formula & space group & system & theory & remark & result & expt. \\
\hline
MoIr & - & film with its surfaces parallel to the (110) planes, ≈10-Å-thick layer, film plane {100} in the underlying cubic frame, outermost Ir exchanged for Rh & PBEsol & - & average distance from each atom to its closest neighbor 2.643 Å; vertical distance between the top and bottom atoms 7.560 Å; nearest-neighbor distance between a substituted site and the rest of the film 2.643 Å & - \\
Pd$_2$AuAg$_2$In$_2$ & C2/m, monoclinic & (100) facet, 4.6 Å slab & optPBE-vdW & doubtful: it includes the strain energy of another functional's geometry & surface energy γ 0.9 J m⁻² & - \\
Ga3P2As & Pm & Te substituting for As (site 1 of 2), 25% Te & r2SCAN & - & a-axis length 6.865 Å; lattice parameter b 3.946 Å; c 9.621 Å; mean dopant–neighbour distance over the 4 closest atoms 2.670 Å; per-atom volume change ΔV/V$_0$ 3.218 % & - \\
orthorhombic WP$_2$ & - & - & r2SCAN & - & V/N 15 Å3/atom & volume = 14.64 Å³/atom (diffraction) \\
Co$_2$NiCu & R3m, rhombohedral & - & HSE06 & - & computed E$_g$ 0.0 eV & - \\
Ca$_2$N & R$\bar{3}$m, rhombohedral & V$_\text{N}^{0}$, 36-atom host supercell & SOGGA & - & electronic DOS in a window of about ±0.4 eV centered on the Fermi energy 0.364 states/eV per atom & - \\
Ba$_2$NbO$_4$ & I4/mmm, tetragonal & (001) facet, 19.8 Å slab & PBEsol & - & surface energy γ 0.5 J m⁻² & - \\
La$_2$NiAgZn & P2$_1$/m, monoclinic & (010) facet, 4.5 Å slab & r2SCAN & - & electronic DOS in a window of about ±0.2 eV centered on the Fermi energy 0.810 states/eV per atom & - \\